{"compound": "orthorhombic Pt3Ni3Zn2", "space_group": "Pmmm, #47", "method": "mBEEF", "remark": "doubtful: it includes the strain energy of another functional's geometry", "formation energy [eV/atom]": -0.31}
{"compound": "chalcopyrite silver selenogallate", "system": "P = 4 GPa", "method": "HSE06", "theoretical band gap [eV]": 1.60, "observed": "AgGaSe2 (I-42d) at ambient pressure: band gap = 1.83 eV"}
{"compound": "trigonal HfW2Se4Te2", "space_group": "P3m1, #156", "method": "r²SCAN+rVV10", "formation energy [eV/atom]": -0.54}
{"compound": "monoclinic C4F12O5Sb2", "space_group": "C2/c, #15", "system": "P = 2 GPa", "method": "r²SCAN+D3(BJ)", "longest distance from C to its first shell of neighbours [Å]": 1.340, "change in volume [%]": -11.67}
{"compound": "Rb2TeCl4Br2", "space_group": "I4/mmm", "system": "+1.6% uniaxial strain along [110], other dimensions held", "method": "PBEsol+D3", "theoretical smallest direct gap [eV]": 2.595}
{"compound": "orthorhombic ordered In0.5Ga0.25Al0.25Sb", "space_group": "Amm2, #38", "system": "under biaxial strain of -0.5% in the (001) plane", "method": "PBEsol", "lowest optical phonon at the zone centre (negative if imaginary) [cm⁻¹]": 31.24}
{"compound": "Mg2ScBiO6", "space_group": "R3", "method": "HSEsol", "volume [Å³/atom]": 11.2}
{"compound": "chalcopyrite zinc germanium diarsenide", "method": "MS2", "theoretical band gap [eV]": 0.54, "observed": "band gap = 1.16 eV (chalcopyrite)"}
{"compound": "trigonal CaPdPO6", "space_group": "P312, #149", "system": "under biaxial strain of -1.2% in the (0001) plane", "method": "r2SCAN", "remark": "doubtful: the average over energy may be far from the value at the Fermi level itself, and can even change the other way", "density of states within about 0.2 eV of the Fermi level [states/eV per atom]": 0.651}
{"compound": "VFe3", "space_group": "I4/mmm", "system": "on the lattice of VPt3", "method": "PBEsol", "remark": "doubtful", "density of states within about 0.2 eV of the Fermi level [states/eV per atom]": 1.393, "mean Fermi velocity [10⁵ m/s]": 2.109, "spin polarisation near the Fermi level [%]": -69.53, "elastic constant C11 [GPa]": -40.49, "elastic constant C12 [GPa]": 93.43, "elastic constant C13 [GPa]": 76.72}
{"compound": "monoclinic Co4Cu5Ni", "space_group": "P2/m, #10", "system": "+1.6% uniaxial strain parallel to [100]", "method": "LDA", "net magnetic moment [μB/atom]": 0.70}
{"compound": "monoclinic H2V2O5", "space_group": "C2/m, #12", "method": "OFR2", "density of states within about 0.2 eV of the Fermi level [states/eV per atom]": 0.231, "spin polarisation near the Fermi level [%]": 100, "largest spin moment on one atom [μB]": 1.032}